First-principles data

1. I4 Nb1 O2 Ta1 [Cm, #8]: r2SCAN+rVV10 (remark: doubtful) hole mass (harmonic mean over directions) 1.373 m_e
2. B2 RuAl: HSE06 hybrid DFT volume 13 Å³ per atom; vs lab value: volume 13.39 Å³/atom (diffraction)
3. C6 Hf1 Nb1 Si4 [Cm, #8]: PBEsol+DMFT calculated band gap 0.0 eV
4. Se2 Ta1 [R-3m, #166]: SOGGA density of states within about 0.2 eV of the Fermi level 0.549 states/eV per atom, mean Fermi velocity 4.946 10⁵ m/s